ZrTiMo2Si8 [Pm] by PET-OMAD-S (machine-learned potential) → Voigt–Reuss–Hill shear modulus 68.81 GPa, modulus of elasticity (Hill average) 178.6 GPa, Hill-averaged Poisson ratio 0.298, longitudinal sound speed in the polycrystalline material 6.686 km/s, polycrystalline transverse sound velocity 3.588 km/s, θD^el 490.5 K
CoAgSi2 [Pmn2_1] by MACE-MPA-0 (machine-learned potential) → Voigt–Reuss–Hill shear modulus 28.19 GPa, modulus of elasticity (Hill average) 77.10 GPa
In2GaAlO6 [P-6m2] by DFT-PBEsol → Voigt–Reuss–Hill shear modulus 82.80 GPa, modulus of elasticity (Hill average) 217.1 GPa, elastic stiffness constant C11 287.7 GPa, elastic stiffness constant C12 152.7 GPa, elastic stiffness constant C13 135.9 GPa
MgZn2SeTe2 [P3m1] by PET-MAD-S 1.6 (machine-learned potential) → Voigt–Reuss–Hill shear modulus 21.39 GPa, modulus of elasticity (Hill average) 55.28 GPa, elastic stiffness constant C11 75.27 GPa, elastic stiffness constant C12 28.51 GPa, elastic stiffness constant C13 25.87 GPa, elastic stiffness constant C33 89.03 GPa
Sc2InGaO6 [R32], R32 order with 100% unlike pairs by SevenNet-0 (machine-learned potential) → Voigt–Reuss–Hill shear modulus 61.17 GPa, modulus of elasticity (Hill average) 164.0 GPa, maximum phonon frequency at Γ (simulation cell) 640.4 cm⁻¹, relative energy E_rel (reference: R3 ordering) 22.13 meV atom⁻¹, Hill-averaged Poisson ratio 0.340, longitudinal sound speed in the polycrystalline material 6.975 km/s
SrTaRu2Si2 [P4mm] by MACE-MPA-0 (machine-learned potential) → Voigt–Reuss–Hill shear modulus 33.81 GPa, modulus of elasticity (Hill average) 87.65 GPa, elastic stiffness constant C11 168.5 GPa, elastic stiffness constant C12 65.29 GPa, elastic stiffness constant C13 58.89 GPa, elastic stiffness constant C33 58.65 GPa
wurtzite gallium arsenide [P6_3mc] by SevenNet-0 (machine-learned potential) → Voigt–Reuss–Hill shear modulus 26.86 GPa, modulus of elasticity (Hill average) 69.85 GPa, ΔE relative to the ZB phase 0.93 meV atom⁻¹, Hill-averaged Poisson ratio 0.300, empirically estimated Vickers hardness 4.057 GPa, longitudinal sound speed in the polycrystalline material 4.318 km/s; vs experiment: GaAs (F-43m): shear modulus 46.6 GPa, Poisson's ratio 0.25, Knoop hardness 750 kgf/mm² (300 K), longitudinal speed of sound 5.24 km/s; GaAs (zincblende, F-43m): Young's modulus 120.4 GPa (isotropic polycrystal average)
BaSrAl8 [Cmmm] by SevenNet-0 (machine-learned potential) → Voigt–Reuss–Hill shear modulus 14.05 GPa, modulus of elasticity (Hill average) 38.34 GPa, Hill-averaged Poisson ratio 0.364, longitudinal sound speed in the polycrystalline material 4.558 km/s, polycrystalline transverse sound velocity 2.107 km/s, θD^el 248.0 K
InAlS3 [R32] by MACE-MPA-0+D3(BJ) (machine-learned potential) → Voigt–Reuss–Hill shear modulus 32.39 GPa, modulus of elasticity (Hill average) 87.05 GPa, elastic stiffness constant C11 142.9 GPa, elastic stiffness constant C12 78.00 GPa, elastic stiffness constant C13 61.70 GPa, elastic stiffness constant C33 146.8 GPa
Ru3AgS3 [P6_3/m] by PET-MAD-S 1.6 (machine-learned potential) → Voigt–Reuss–Hill shear modulus 21.30 GPa, modulus of elasticity (Hill average) 57.99 GPa, elastic stiffness constant C11 95.02 GPa, elastic stiffness constant C12 47.68 GPa, elastic stiffness constant C13 31.82 GPa, elastic stiffness constant C33 254.3 GPa
HgZnSeTe [R3m] by DFT (LDA) → Voigt–Reuss–Hill shear modulus 17.95 GPa, modulus of elasticity (Hill average) 48.39 GPa, elastic stiffness constant C11 76.52 GPa, elastic stiffness constant C12 38.20 GPa, elastic stiffness constant C13 38.69 GPa, elastic stiffness constant C33 96.72 GPa
Ti2CoCu [P4/mmm] by EAM (force field) → Voigt–Reuss–Hill shear modulus 32.43 GPa, modulus of elasticity (Hill average) 89.38 GPa, elastic stiffness constant C11 209.5 GPa, elastic stiffness constant C12 37.45 GPa, elastic stiffness constant C13 119.2 GPa, elastic stiffness constant C33 129.4 GPa